Calculated properties

In experiments on unstrained NbLaO4 (C2/c), the volume is 13.85 Å³/atom (diffraction). When scheelite NbLaO4 (-1.5% axial strain in the [001] direction) is calculated with SOGGA, the V/N is 13.6 A^3/atom. When unstrained GaN (P63mc) is measured, the volume is 11.52 Å³/atom (diffraction). We ran GFN1-xTB (tight binding) on zinc-blende GaN (-1.6% equibiaxial strain in (001)) and found that its V/N is 12.7 A^3/atom.